DFT results

Formula	Symmetry	System	Functional	Remark	B0 [GPa]	lab value
γ-Ge3N4	Fd-3m	-	r2SCAN, Reuss's bound at 300 K	-	238	bulk modulus 295 GPa (powder, high-pressure equation of state)
neighborite (NaMgF3)	-	on the r2SCAN structure	RPA	on PBEsol's orbitals, and not r²SCAN's	77	bulk modulus 75.7 GPa (orthorhombic perovskite, single crystal, 298 K, adiabatic)
cubic CdF2	-	-	r2SCANh	-	115	bulk modulus 106 GPa
zinc-blende GaP	F-43m, #216	-	DFT (LDA)	-	90	bulk modulus 91.43 GPa
B2 CsI	-	-	rVV10	-	15	bulk modulus 12.9 GPa (CsCl structure, 298 K, from single-crystal elastic constants)
rock-salt HfN	-	-	DFT (r2SCAN)	-	284	bulk modulus 306 GPa (rock salt, from single-crystal elastic constants)
zinc-blende ZnTe	-	-	PET-MAD, Reuss's bound at 300 K, on a structure that the potential relaxed and DFT didn't	-	46	bulk modulus 51 GPa (zincblende)
hexagonal WC	-	-	DFT (r2SCAN)	-	405	bulk modulus 439 GPa (hexagonal)
antifluorite Mg2Ge	Fm-3m, #225	-	DFT (r2SCAN)	-	57	bulk modulus 54.6 GPa (single crystal, from measured single-crystal elastic constants)
α-Ti3AlC2	-	-	MS2	-	169	bulk modulus 165 GPa (295 K)
α-LiAlSi2O6	-	-	rVV10	-	137	bulk modulus 138.3 GPa (low-pressure clinopyroxene C2/c, single crystal, single-crystal X-ray diffraction compression)
mullite-type PbAlO(BO3)	-	-	vdW-DF-cx	-	86	-
YAl2	Fd-3m	-	r2SCANh	-	87	bulk modulus 80 GPa
calcite-type ZnCO3	-	-	revPBE+D3, Reuss's bound, as under hydrostatic pressure	-	118	bulk modulus 124 GPa
monoclinic Cu2GeS3	Cc	-	PBE+D3	-	82	-
rock-salt LaS	-	-	revTPSS	-	85	bulk modulus 83 GPa (fcc)